Simulation summary

| Compound | Space group | System | Method | Remark | ΔHf [eV atom⁻¹] | experimental value |
|---|---|---|---|---|---|---|
| Sn2Ag3Au3 | Amm2 | - | GGA-PBE | - | -0.05 | - |
| ordered Sn0.2Si0.3Ge0.5 | I-4m2 | - | GGA-PBEsol | - | 0.06 | - |
| SnTi2SrO6 | P4/mmm | - | SCAN | - | -2.97 | - |
| SnSi3C2Ge2 | P3m1 | - | PET-MAD-S 1.6 (machine-learned potential) | - | 0.37 | - |
| NiPtRu3Si5 | P4mm | - | r²SCAN | - | -0.44 | - |
| SnGeSi14 | P-42m | - | vdW-DF-C09 | doubtful: it includes the strain energy of another functional's geometry | 0.04 | - |
| ZrSr2GeO6 | Fm-3m | - | MACE-MPA-0 (machine-learned potential) | - | -2.91 | - |
| CrMo2TaN4 | P3m1 | - | MACE-MPA-0 (machine-learned potential) | - | -0.57 | - |
| HfSiGe2O8 | P-1 | - | GGA-PBE | - | -2.26 | - |
| manganese phosphorus trisulfide | - | ultrathin sheet | r²SCAN | doubtful: it includes the strain energy of another functional's geometry | -0.34 | - |
| ordered Hg0.5Zn0.5S | P-3m1 | - | DFT-LDA | doubtful: it includes the strain energy of another functional's geometry | -0.39 | - |
| Ru2LaSi2 | I4/mmm | - | r²SCAN | doubtful: it includes the strain energy of another functional's geometry | -0.94 | - |
| Ga3In2N3As2 | R3m | - | PET-MAD-S 1.6 (machine-learned potential) | doubtful: it includes the strain energy of another functional's geometry | -0.19 | - |
| Sn2Co2CuAg3 | P-4m2 | - | vdW-DF-cx | doubtful: it includes the strain energy of another functional's geometry | 0.19 | - |
| FeCu3Al2 | Pnma | - | GGA-PBE | - | -0.14 | - |
| Bi2Te2S | R3m | - | DFT-LDA | - | -0.24 | - |
| C2Si | Imm2 | - | GGA-PBE | - | 0.17 | - |
| NaBrF | I4/mmm | - | r²SCAN | doubtful: it includes the strain energy of another functional's geometry | -1.90 | - |
| Ti2PtNiSn2 | R3m | - | GGA-PBEsol | - | -0.71 | - |
| NbLaSn2O6 | P4/mmm | - | GGA-PBE | - | -1.80 | - |
| LaPt2GeGa | Pmm2 | - | PET-MAD-S 1.6 (machine-learned potential) | - | -1.06 | - |
| Ga3As2Sb | Cm | - | PET-OMAD-S (machine-learned potential) | - | -0.23 | - |
| NiMo2 | P-3m1 | - | r²SCAN | doubtful: it includes the strain energy of another functional's geometry | 0.32 | - |
| Cs2AgBiBr6 | P4/mmm | - | PET-OMat-S (machine-learned potential) | - | -1.22 | - |
| AlBN2 | R3m | - | SevenNet-l3i5 (machine-learned potential) | - | -0.96 | - |
| Ba3SnTi2O9 | Amm2 | - | MACE-MPA-0+D3(BJ) (machine-learned potential) | - | -3.03 | - |
| RuCaPbO4 | I4mm | - | MACE-MPA-0 (machine-learned potential) | - | -1.65 | - |
| ordered SnS1.75Se0.25 | R3m | - | PBE+D3 | doubtful: it includes the strain energy of another functional's geometry | -0.41 | - |
| Cu2GeSe3 | Cm | - | PW91 | doubtful: it includes the strain energy of another functional's geometry | -0.20 | Cu2GeSe3 (Cc): formation enthalpy -0.3 eV per atom (at 298 K, by electromotive force measurements) |
| GeScInTe4 | Cccm | - | GGA-PBE | - | -0.45 | - |
| MgSn2SSe2 | P-3m1 | - | GGA-PBE | - | -0.66 | - |
| ordered Al0.5In0.5N | Cm | - | GGA-PBEsol | doubtful: it includes the strain energy of another functional's geometry | -0.65 | - |